Computed values

| crystal | space group | system | experiment | theory | remark | result |
|---|---|---|---|---|---|---|
| β-V2O5 | P21/m | +2.4% biaxial strain in the (001) plane | unstrained V2O5 (P21/m): highest zone-centre phonon 1017 cm⁻¹ (powder, Raman spectroscopy) | HSE06+D3(BJ) | without LO-TO splitting | highest zone-center phonon 1152 cm⁻¹ |
| Bi2S2Te | I4/mmm, tetragonal | - | - | r²SCAN | - | density of states within about 0.2 eV of the Fermi level 0.360 states/eV per atom |
| Ti2GaC | R3m | - | - | r²SCAN+SOC | - | formation energy -0.86 eV per atom |
| CaAgCuSi2 | I-4m2 | at 1.5 GPa | - | PET-MAD-S 1.6 (machine-learned potential) | - | lowest optical phonon at the zone centre (negative if imaginary) 106.3 cm⁻¹ |
| Ag2S3SeSiSr | P1, triclinic | using the BaAg2SiS3Se cell parameters | - | HSE06 | doubtful; without LO-TO splitting | highest zone-center phonon 513 cm⁻¹ |
| TaV3N4 | Cmm2 | - | - | r²SCAN+D3(BJ) | doubtful: it includes the strain energy of another functional's geometry | formation energy -1.38 eV per atom |
| AsCa2Rb2Sb | P4mm, tetragonal | - | - | PBEsol | - | mean electronic relative permittivity 6.135; long-wavelength refractive index (mean over directions) 2.477 |
| GaAl2N3 | P3m1 | -3% uniaxial strain along [0001] | - | MACE-MPA-0 (machine-learned potential) | - | volume 10.8 Å³ per atom |
| BaTiO3 | R-3 | - | BaTiO3 (tetragonal, P4mm): smallest direct gap 3.05 eV (single crystal, 298 K, from k^2 extrapolation, optical absorption edge) | SCAN+rVV10 | - | calculated smallest direct gap 4.024 eV |
| Al3MoY4 | I4/mmm, tetragonal | - | - | OFR2 | - | formation energy -0.25 eV per atom |
| YMoC2 | P63/mmc | on the lattice of ScMoC2 | - | WC | - | density of states within about 0.2 eV of the Fermi level 0.410 states/eV per atom |
| β-tungsten diphosphide | - | under biaxial strain of +1% in the (001) plane | unstrained WP2 (Cmc21): volume 14.64 Å³/atom (diffraction) | r²SCAN+SOC | - | volume 15.0 Å³ per atom |
| MnIn | P6/mmm | - | - | HSE12 | without LO-TO splitting | highest zone-center phonon 235 cm⁻¹ |
| MgPb2S2Se | I4/mmm, tetragonal | - | - | r²SCAN | - | hole mass (harmonic mean over directions) 0.418 m_e; median energy of the optical transitions 3.861 eV |
| GaHfRh4Zn2 | P4/mmm, tetragonal | - | - | PBEsol | - | bulk modulus 208 GPa |
| Te5Tl2 | I4/m, tetragonal | - | - | PBEsol | - | formation energy -0.01 eV per atom |
| Mg5SeTe4 | I-4m2 | -1% biaxial strain in the (001) plane | - | PBEsol | - | static dielectric constant 7.9 |
| FeNb2O9Pb3 | P-3m1, trigonal | - | - | vdW-DF | - | density of states within about 0.4 eV of the Fermi level 0.194 states/eV per atom; spin polarisation near the Fermi level -91.62 %; largest spin moment on one atom 3.715 μB |
| CoMo4Ru3W2 | Amm2, orthorhombic | - | - | PBEsol | - | magnetic moment 0.18 μB per atom |
| BC8 elemental silicon | - | +1.5% uniaxial strain parallel to [001] | unstrained Si (diamond, Fd-3m): highest zone-centre phonon 15.56 THz (Raman spectroscopy) | PBEsol | doubtful: differences from other cells or methods may come from unequal k-meshes, smearings or other settings; without LO-TO splitting | highest zone-center phonon 455 cm⁻¹ |
| GaGeRu | F-43m, cubic | - | - | PBEsol | without LO-TO splitting | highest zone-center phonon 187 cm⁻¹ |
| H6NaRuSc | F-43m, cubic | - | - | TM | - | formation energy -0.45 eV per atom |
| LuN2OTa | Ima2, orthorhombic | - | - | r²SCAN | - | formation energy -2.13 eV per atom |
| Hf2Ti2P | P-3m1 | - | - | HSEsol | - | calculated band gap 0.00 eV |
| CaHfO3 | C2/m | - | - | r²SCAN | - | volume 14.0 Å³ per atom |
| tetragonal scheelite bismuth vanadium tetraoxide | - | -1% uniaxial strain parallel to [001] | - | GW (G0W0 from r²SCAN) | - | calculated smallest direct gap 3.503 eV |
| LiNbO3-type NiO3Pb | - | - | - | HSE06 | doubtful: the cells may be in different spin or electronic states, so their differences needn't come from the stated change | formation energy -0.64 eV per atom |
| AuNaP2 | Cm, monoclinic | - | - | MACE-MPA-0 (machine-learned potential) | - | lowest optical phonon at the zone centre (negative if imaginary) 91.38 cm⁻¹ |
| Al4In2P3Sb3 | P3m1, trigonal | -3% biaxial strain in (11-20), no Poisson relaxation | - | BEEF-vdW | - | calculated band gap 0.00 eV |
| BaO6PbW | P312, trigonal | - | - | r²SCAN+rVV10 | - | volume 16.2 Å³ per atom |
| BGa2N2P | Imm2, orthorhombic | - | - | r²SCAN | - | lattice constant a 3.207 Å; lattice constant b 9.318 Å; lattice constant c 4.673 Å; density 4.977 g/cm³; mean distance to the nearest neighbour 1.790 Å |
| Na4P2Ra | R-3m, rhombohedral | ε = -3% along [1-100], all other strain components zero | - | HSE06 | without LO-TO splitting | highest zone-center phonon 264 cm⁻¹ |